Calculated properties

crystal	space group	case	functional	remark	cell volume per atom [Å³/atom]	experiment
AsGa$_{2}$InSb$_{2}$	Imm2, orthorhombic	-	PBE	-	29.7	-
hcp Ru	P63/mmc	+0.5% biaxial strain in the (0001) plane	EAM (force field)	-	13.7	unstrained Ru (P63/mmc): volume 13.55 Å³/atom (diffraction)
ZnReS4	P2/m	at 3 GPa	SevenNet-l3i5 (machine-learned potential)	doubtful: it relaxed to a cell whose proportions differ from the given one's by over 8%	16.5	-
CGa$_{2}$S	P3m1, trigonal	-	LDA	-	15.4	-
CGeSi$_{14}$	P-42m, tetragonal	-	GFN1-xTB (tight binding)	-	20.5	-
Pt$_{3}$Se$_{4}$Te$_{2}$	C2/m, monoclinic	under 1.5 GPa pressure	PET-OMat-S (machine-learned potential)	-	22.5	-
platinum iridium silicide (PtIrSi)	F-43m, cubic	-	PBEsol	-	14.8	-
GeHf$_{3}$O$_{8}$	P-43m, cubic	under biaxial strain of -1% in the (111) plane	PBE	-	10.7	-
LiYZn4Ge4	P4mm	-	optB88-vdW	-	19.3	-
cubic lead zirconate	Pm-3m, cubic	-	r²SCAN	-	14.4	PbZrO3 (Pbam): volume 14.25 Å³/atom (300 K, diffraction)
YSc2Ga2N5	I4mm	-	LDA	-	11.2	-
hafnium zirconium oxide (HfZr$_{2}$O$_{6}$)	C2, monoclinic	uniaxial [100] strain of +1.2%	PET-OMat-S (machine-learned potential)	-	25.4	-
intermetallic LiPd$_{2}$Sn	Fm-3m, cubic	-	BLYP	-	17.2	volume 15.36 Å³/atom (diffraction)
sodium ferrate	Cmcm, orthorhombic	moments aligned ferromagnetically	PBE	-	14.2	-
As$_{3}$Ga$_{3}$InSb	Cm, monoclinic	-	r²SCAN	-	25.7	-
CdSnO2	I4mm	-	CHGNet 0.3.0 (machine-learned potential)	doubtful: it relaxed to a cell whose proportions differ from the given one's by over 8%	22.6	-
vanadium pentasulfide	Cmmm, orthorhombic	-	PBE	-	22.0	-
FeI$_{2}$NiP$_{2}$	Pm, monoclinic	under 6 GPa pressure	SevenNet-l3i5 (machine-learned potential)	-	17.1	-
Ba2NbSnO6	I4/m	-	MACE-MPA-0 (machine-learned potential)	-	14.9	-
magnesium oxide	P4/mmm, tetragonal	-	LDA	-	14.9	MgO (Fm-3m): volume 9.34 Å³/atom (diffraction)
platinum indium arsenide (Pt$_{5}$InAs)	P4/mmm, tetragonal	-	PBEsol	-	16.2	-
cobalt nickel silicide (Co$_{4}$NiSi$_{10}$)	I4/mmm, tetragonal	-	PBE	-	12.9	-
intermetallic HfTa$_{2}$Fe	P4/mmm, tetragonal	-	PET-OMat-S (machine-learned potential)	-	17.2	-
CrGe$_{2}$Se$_{3}$	Immm, orthorhombic	-	SevenNet-l3i5 (machine-learned potential)	-	21.3	-